Calculated properties

FeSi-type CoSi, -1% uniaxial strain along [001] by PBE (remark: without LO-TO splitting) => highest-frequency Γ mode without LO–TO splitting 429 1/cm [experimental value: unstrained CoSi (P213): highest zone-centre phonon 420 cm⁻¹ (single crystal, infrared reflectivity)]
Zr2NbN3 (space group Cmmm) by TPSS => calculated bandgap energy 0.0 eV